Computed values

| compound | space group | case | measured | method | remark | result |
|---|---|---|---|---|---|---|
| LiGaSe2 | I-42d | - | - | DFT-r2SCAN | - | mean electronic relative permittivity 5.331; long-wavelength refractive index (mean over directions) 2.309; birefringence (extraordinary less ordinary index) 0.085 |
| orthorhombic Li₂Se₂SnSrTe₂ | #42 | - | - | DFT-PBEsol | doubtful | mean electronic relative permittivity 7.697; long-wavelength refractive index (mean over directions) 2.774 |
| monoclinic ScO₂ (scandium dioxide) | #12 | - | - | DFT-PBEsol | - | mean electronic relative permittivity 4.890; long-wavelength refractive index (mean over directions) 2.211 |
| trigonal Cd₄Mg₂STe₅ | #156 | - | - | DFT-PBEsol | doubtful | mean electronic relative permittivity 7.442; long-wavelength refractive index (mean over directions) 2.728 |
| cubic CsRbTe | #216 | - | - | DFT-r2SCAN | - | mean electronic relative permittivity 3.249; long-wavelength refractive index (mean over directions) 1.802; birefringence (extraordinary less ordinary index) 0.000 |
| tetragonal ClFK | #139 | - | - | DFT-r2SCAN | - | mean electronic relative permittivity 2.505; long-wavelength refractive index (mean over directions) 1.583; birefringence (extraordinary less ordinary index) 0.425 |
| trigonal HgMgS₂ | #156 | - | - | DFT-PBEsol | doubtful | mean electronic relative permittivity 6.794; mean lattice thermal conductivity at 300 K 3.820 W/(m K); lattice thermal conductivity across the c axis at 300 K 4.606 W/(m K); lattice thermal conductivity along the c axis at 300 K 2.248 W/(m K); mean lattice thermal conductivity at 300 K with a single isotope of each element 3.872 W/(m K); long-wavelength refractive index (mean over directions) 2.607 |
| tetragonal Au₂O₂Sr | #141 | - | - | DFT-r2SCAN | - | mean electronic relative permittivity 6.145; long-wavelength refractive index (mean over directions) 2.479 |
| rhombohedral Bi₂CaO₆Zr | #146 | P = 1.5 GPa | - | DFT (LDA) | - | mean electronic relative permittivity 5.627; long-wavelength refractive index (mean over directions) 2.372; birefringence (extraordinary less ordinary index) -0.085 |
| rhombohedral MgO₃Sb | #148 | - | - | DFT (LDA) | - | mean electronic relative permittivity 5.117; long-wavelength refractive index (mean over directions) 2.262; birefringence (extraordinary less ordinary index) -0.082 |
| monoclinic Cd₂MgSe₄Zn | #8 | - | - | DFT-PBEsol | doubtful | mean electronic relative permittivity 6.705; long-wavelength refractive index (mean over directions) 2.589 |
| Rb2LuInI6 | Fm-3m | - | - | DFT-r2SCAN | - | mean electronic relative permittivity 3.793; long-wavelength refractive index (mean over directions) 1.948; birefringence (extraordinary less ordinary index) 0.000 |
| orthorhombic BCuSSe | #24 | - | - | SG4 | - | mean electronic relative permittivity 9.357; long-wavelength refractive index (mean over directions) 3.059 |
| hexagonal RbCdCl₃ (rubidium cadmium chloride) | #194 | - | RbCdCl3 (Pnma): refractive index = 1.736 (powder, at 589 nm, greatest principal value, grain immersion in white light) | DFT-r2SCAN | - | mean electronic relative permittivity 2.758; long-wavelength refractive index (mean over directions) 1.661; birefringence (extraordinary less ordinary index) 0.057 |
| trigonal Mg₂GeO₄ (magnesium orthogermanate) | #164 | - | Mg2GeO4 (Fd-3m): refractive index = 1.769 (powder, at 589 nm, grain immersion in white light) | DFT-PBEsol | - | mean electronic relative permittivity 3.165; mean lattice thermal conductivity at 300 K 6.375 W/(m K); lattice thermal conductivity across the c axis at 300 K 4.815 W/(m K); lattice thermal conductivity along the c axis at 300 K 9.495 W/(m K); mean lattice thermal conductivity at 300 K with a single isotope of each element 6.510 W/(m K); long-wavelength refractive index (mean over directions) 1.779 |
| orthorhombic Al₂CaTe₄ | #66 | - | - | DFT-PBEsol | - | mean electronic relative permittivity 8.671; long-wavelength refractive index (mean over directions) 2.945 |
| triclinic Br₄I₂InRb₂Sc | #2 | - | - | DFT-r2SCAN | - | mean electronic relative permittivity 3.768; long-wavelength refractive index (mean over directions) 1.941 |
| monoclinic HgS₃SnTe₂Zn₃ | #8 | - | - | DFT-PBEsol | doubtful | mean electronic relative permittivity 10.22; long-wavelength refractive index (mean over directions) 3.197 |
| tetragonal HgMg₂O₃ | #131 | - | - | DFT-PBEsol | doubtful | mean electronic relative permittivity 4.797; long-wavelength refractive index (mean over directions) 2.190 |
| orthorhombic AlGaN₆Sc₄ | #38 | - | - | DFT-PBEsol | doubtful | mean electronic relative permittivity 11.09; long-wavelength refractive index (mean over directions) 3.330 |
| LN-type zinc metastannate | - | ε_biax = +3% in the (112̄0) plane, all other strains zero | - | DFT-PBEsol | doubtful | mean electronic relative permittivity 5.358; long-wavelength refractive index (mean over directions) 2.315 |
| LaY3Se8 | Cm | - | - | DFT-PBEsol | - | mean electronic relative permittivity 8.906; long-wavelength refractive index (mean over directions) 2.984 |
| orthorhombic Mg₂N₃Ta | #36 | - | - | DFT-r2SCAN | - | mean electronic relative permittivity 4.888; long-wavelength refractive index (mean over directions) 2.211 |
| cubic H₄LiNa₃ | #221 | - | - | DFT-PBEsol | - | mean electronic relative permittivity 3.422; long-wavelength refractive index (mean over directions) 1.850; birefringence (extraordinary less ordinary index) 0.000 |
| Bi2S2Se | Immm | - | - | DFT-PBEsol | doubtful | mean electronic relative permittivity 17.04; long-wavelength refractive index (mean over directions) 4.128 |
| rhombohedral As₂HgK₂Na₂ | #166 | - | - | DFT-PBEsol | doubtful | mean electronic relative permittivity 5.668; long-wavelength refractive index (mean over directions) 2.381 |
| monoclinic Ag₃As₂O₈Sc | #12 | uniaxially strained by +3% along [010] | - | DFT-r2SCAN | - | mean electronic relative permittivity 4.070; long-wavelength refractive index (mean over directions) 2.018 |
| rhombohedral ClSbSr₂ | #166 | - | - | DFT-PBEsol | doubtful | mean electronic relative permittivity 7.035; long-wavelength refractive index (mean over directions) 2.652 |
| tetragonal Al₂Ga₃InN₆ | #115 | - | - | HLE16 | - | mean electronic relative permittivity 4.961; long-wavelength refractive index (mean over directions) 2.227 |
| In3GaTeSe2S | Pm | - | - | DFT-r2SCAN | - | mean electronic relative permittivity 10.30; long-wavelength refractive index (mean over directions) 3.210 |
| Cs4AgAuPAs | Cm | - | - | DFT-PBEsol | doubtful | mean electronic relative permittivity 7.484; long-wavelength refractive index (mean over directions) 2.736 |
| rhombohedral ZnZrF₆ (zinc hexafluorozirconate) | #148 | - | - | HLE16 | - | mean electronic relative permittivity 1.925; long-wavelength refractive index (mean over directions) 1.388; birefringence (extraordinary less ordinary index) 0.000 |